1. GaAlO₃ [R3c], -0.5% biaxial strain in the (0001) plane: DFT-LDA calculated band gap 4.25 eV [experimental value: GaAlO3 (alloy, R-3c): band gap 6.45 eV (film, XPS energy-loss onset)]
2. tetragonal magnesium fluoride, -1.5% uniaxial strain along [100]: HSE06@PBE calculated band gap 9.37 eV [experimental value: unstrained MgF2 (P42/mnm): band gap 12.4 eV (reflectance)]